{"compound": "Cr2 Ge1 S2 Se4 V1", "space_group": "P1", "method": "MACE-MPA-0 (machine-learned potential)", "enthalpy of formation [eV per atom]": -0.47}
{"compound": "U2Co2Al", "space_group": "P4/mbm", "system": "(100) surface, 3.5 Å film", "method": "PBEsol+SOC", "average DOS within approximately ±0.2 eV of the Fermi level [states/eV per atom]": 2.257, "max. atomic spin moment ms [Bohr magnetons]": 0.571, "maximum magnitude of the site-projected orbital moment [Bohr magnetons]": 0.453}
{"compound": "HfZr2Ti5N4", "space_group": "Pmm2", "system": "Nb substituting for Ti (site 4 of 4), 1 in 15", "method": "PBEsol", "substitution energy E_sub [eV]": 0.53}
{"compound": "β-CaB4O7", "system": "boron-site gallium (Ga_B) (site 2 of 2), 1 of 16 replaced", "method": "HSE06", "calculated largest gap near EF [eV]": 8.066, "calculated E_LUMO − E_HOMO [eV]": 8.066}
{"compound": "Ni2 Ti1", "space_group": "P63/mmc", "system": "(10-10) face, film thickness 12.2 Å", "method": "HSE03", "calculated band gap [eV]": 0.00}
{"compound": "Hg1 Tb1", "space_group": "Pm-3m", "method": "PET-OMat-S (machine-learned potential)", "V/N [Å3/atom]": 26.1, "expt.": "volume 24.88 Å³/atom (diffraction)"}
{"compound": "Ag1 Cu2", "space_group": "I4/mmm", "system": "(110) face, film thickness 9.6 Å", "method": "BEEF-vdW", "average DOS within approximately ±0.2 eV of the Fermi level [states/eV per atom]": 0.248}
{"compound": "Co6 Ga4 Ge1 Sn3", "space_group": "C2", "method": "PBEsol+DMFT", "calculated band gap [eV]": 0.00}